Crystal; Space group; System; Functional; Remark; Calculated Eg^dir [eV]; experimental value
orthorhombic SiSe₂; Ibam, #72; -; r²SCAN+rVV10; -; 2.217; -
K₅AgS₃; P-62m, #189; -3% (0001) biaxial strain; HSE06@PBE; -; 2.287; -
BaTiO₃; Pm-3m, #221; fixed BaSnO₃ cell; HSEsol; -; 2.983; unstrained BaTiO3 (Pm-3m): band gap 3.41 eV (thermal gap from high-temperature equilibrium conductivity (above 600 C), conductivity minimum vs PO2)
alpha-BiF₃; -; -; GGA-PBE; -; 4.117; -
ordered MoS₁.₂₅Se₀.₇₅; Pm, #6; (001) plane strained biaxially by -2.4%, remaining dimensions unchanged; GFN1-xTB (tight binding); doubtful: it relaxed to a cell whose proportions differ from the given one's by over 8%; 1.331; -
La₃YO₆; P3m1, #156; -3% axial strain in the [1-100] direction; HSE06@PBE; -; 5.905; -
InS; C2/m; +1% biaxial strain in the (010) plane; LDA (VWN); -; 1.212; unstrained InS (orthorhombic, Pnnm): smallest direct gap 2.58 eV (single crystal, 10 K, optical absorption)
BaSrHf₂O₆; P4/mmm, #123; +4.5% [110]/[001] shear strain; PBE0@PBE; -; 6.117; -
Pb₂TeSeO₆; Pm, #6; -1% axial strain in the [010] direction; PBE0@PBE; -; 4.381; -
Pb₄SSeTe₂; Pmm2, #25; -0.8% (001) biaxial strain; HSE; -; 0.872; -
SrBaTi₂O₆; P4/mmm, #123; +1% (001) biaxial strain; PBE0; -; 4.215; SrBaTi2O6 (alloy, Pm-3m): smallest direct gap 3.96 eV (film, optical transmittance)
cubic ScPb2TaO6; Fm-3m; -; HSEsol; -; 3.554; -
SnCl₄; P2/c, #13; -; GGA-PBE; -; 2.312; -
ordered SnS₁.₅Se₀.₅; P3m1, #156; -; PBE+D3(BJ); -; 1.217; -
Au₃PS₄; Pmn2₁, #31; fixed Ag₃PS₄ cell; AM05+U; -; 1.025; -
3C-SiC; F-43m, #216; -0.75% axial strain in the [110] direction; GFN1-xTB (tight binding); -; 3.795; unstrained SiC (cubic, F-43m): smallest direct gap 6.0 eV (300 K)
HfSnO₄; P-4m2, #115; under 5 GPa; HSE; -; 3.739; -
Ge₄S₂SeTe; Pm, #6; -; rev-vdW-DF2; -; 0.728; -
AgBiPCl; Pmn2₁, #31; +0.75% axial strain in the [100] direction; PBE0; -; 1.589; -
MgZnO2; P-4m2; at 4 GPa; GGA-PBE; -; 2.095; MgZnO2 (alloy, P63mc): band gap 4.5 eV (film)
B1 NaCl; -; +2% axial strain in the [001] direction; DFT-LDA; -; 4.912; unstrained NaCl (Fm-3m): band gap 8.5 eV
PbHfO₃; I4/m, #87; -; mBJ; -; 3.505; PbHfO3 (perovskite, Pbam): band gap 3.4 eV (optical measurement)
Cu₂InGaO₄; P-3m1, #164; under 9 GPa; HSE; -; 3.261; -
La₂Ti₂O₇ pyrochlore; -; +2% (001) biaxial strain; GGA-PBE; -; 2.618; unstrained La2Ti2O7 (monoclinic perovskite, P21): band gap 3.8 eV